- Au₂Ag₄CuPd₂ in C2/m, #12: r2SCAN+rVV10 formation energy -0.06 eV per atom
- BaAg2Al2 in I4/mmm: PBE net magnetic moment 0.00 μB per atom
- pyrite-type RhTe₂: r2SCAN net magnetic moment 0.00 μB per atom
- cubic Laves phase Au₂Na: PBEsol volume 19.8 Å³ per atom [measured: volume = 20.16 Å³/atom (diffraction)]
- InP/Ge heterojunction with cation–Ge interface bonds and +1% strain in the Ge: VASP (LAK) (remark: positive if it keeps its carrier in the second material) valence band offset 1.06 eV, conduction band offset 0.109 eV
- LaPtP in P63/mmc, (10-12) surface: r2SCAN work function 3.52 eV
- ZnO grown in a hydrogen ambient (10^−2 bar, 1100 °C, anion share 0.9) with Li at a doping level of 10^18 cm⁻³: our DFT code (r2SCAN) (remark: hydrogen from H2 or its compound with the anion, whichever gives it the lower chemical potential) Fermi level at 300 K 0.177 eV, acceptor level 0.234 eV, log10 of the solubility per cm³ 20.97, supersaturation -1.30 eV
- boron-doped silicon grown at 1200 °C with a dopant concentration of 10^19.4 cm⁻³: HSE (25% exact exchange in Si, 33% in Ge) defect energies with mass action log10 of the holes per cm³ 19.40, supersaturation -0.131 eV